Computed values

Formula, Symmetry, Method, Result, observed
BaMg2Mo3O12, "P2_13, no. 198", r2SCAN+U, density 3.64 g/cm³; energy above competing phases 84 meV/atom, -
Co3FeO6, "R3, no. 146", DFT-PBE, largest atomic moment 0.97 μB; magnetisation 0.13 T; lead of parallel spins over the best other order 2.8 meV per magnetic atom, -
Co3F8, "Cmmm, no. 65", spin-polarised G0W0 from HSE06 (with PBE+U's spin-orbit coupling added), splitting of the conduction edge between the spins by G0W0 from HSE06 with spin-orbit coupling 3.38 eV; band gap by G0W0 from HSE06 with spin-orbit coupling 3.68 eV; margin from the conduction edge up to the lowest empty d level by G0W0 from HSE06 with spin-orbit coupling 0.00 eV, -
Lu6Co6Ni16Al, R-3m, DFT-r2SCAN, volume 13.5 Å³/atom, -
KNbSe3, Cmc21, DFT-HSE06, calculated band gap 0.19 eV, -
FO2Sb, "Cc, no. 9", r2SCANh, calculated band gap 3.16 eV, -
alpha-calcium pentafluoroaluminate, "C2/c, no. 15", DFT-r2SCAN, density 2.95 g/cm³; energy above competing phases 4 meV/atom; cohesive energy 5.46 eV/atom, -
MoCl3 (molybdenum trichloride), "C2/m, no. 12", DFT-HSE06, volume 28.0 Å³/atom, MoCl3 (C2/c): volume 22.32 Å³/atom (diffraction)